DFT results

- hexagonal Mg3CdO4 in No. 187: HSE06 mean atomic volume 12.4 Å³/atom
- Mn2AlB2 MAB phase in Cmmm, +2% biaxial strain in the (001) plane: r2SCAN+rVV10 calculated bandgap 0.00 eV; vs measured: unstrained Mn2AlB2 (Cmmm): band gap = 0 eV (metallic, no gap)
- cubic Li6SbO5I in No. 216: PBEsol polycrystalline shear modulus in the Voigt-Reuss-Hill approximation 30.21 GPa, VRH Young's modulus 76.28 GPa, c11 85.25 GPa, c12 37.62 GPa, c44 35.43 GPa
- monoclinic HfVS2Se2 in No. 12: MS-B86bl magnetic moment per atom 0.17 μB/atom
- cubic RbTcF6 in No. 225: PET-OMat-S (machine-learned potential) mean atomic volume 26.1 Å³/atom
- rhombohedral CaMgTl2Cl6 in No. 148: PBEsol formation energy from the elements -1.71 eV atom⁻¹
- orthorhombic VW2CN2 in No. 38, at the lattice parameters of NbW2CN2: HSE06 calculated bandgap 0.00 eV
- rhombohedral Zn4SeTe3 in No. 160: PBEsol (remark: doubtful) orientationally averaged electronic relative permittivity ε_r,∞ 8.891, mean κ_lat (T = 300 K) 10.09 W/(m·K), phonon thermal conductivity perpendicular to the c-axis at 300 K 10.31 W/(m·K), κ_L,c(300 K) 9.658 W/(m·K), mean κ_lat of the monoisotopic crystal at T = 300 K 10.45 W/(m·K), isotropically averaged refractive index n(λ → ∞) 2.982
- rhombohedral In3Ga2P4Sb in No. 160, under biaxial strain of +1.6% in the (0001) plane: N12 (remark: without LO-TO splitting) highest optical phonon frequency at Γ 359 cm⁻¹
- Ba2CuS3 in Immm: LDA formation energy from the elements -1.67 eV atom⁻¹
- Ba2AuCu in R3m, +2.4% uniaxial strain along [1-100], other dimensions held: HSE06 calculated bandgap 0.00 eV
- monoclinic Sn2STeSe2 in No. 8: HSE06+D3(BJ) calculated bandgap 1.66 eV
- monoclinic Sn2Ge3S2Te3 in No. 8, [100] axis strained uniaxially by -0.5%: PET-MAD-S 1.6 (machine-learned potential) mean atomic volume 27.2 Å³/atom
- Na3LiSr2O4 in Cm, -1% biaxial strain in the (100) plane: MACE-MPA-0+D3(BJ) (machine-learned potential) E_strained − E_unstrained 1.131 meV/atom, avg. in-plane stress (+ = tension) -1.267 GPa
- tetragonal Li2BaSnO4 in No. 121: r2SCAN+D3(BJ) formation energy from the elements -2.26 eV atom⁻¹
- rhombohedral Zn4SnSSe4 in No. 160: PBEsol D(E) averaged from about 0.2 eV below to about 0.2 eV above E_F 0.118 states/eV per atom